First-principles data

* BiInO3 (space group R3c): PET-MAD-S 1.6 (machine-learned potential) V/N 14.4 A^3/atom; vs experimental value: BiInO3 (Pna21): volume = 13.99 Å³/atom (diffraction)
* Pt2Ge (space group I4/mmm, #139), keeping the Pt2Si lattice: DFT-LDA near-Fermi-level density of states (DOS, window half-width ≈ 0.2 eV) 0.256 states/eV per atom, average Fermi velocity 10.22 10⁵ m/s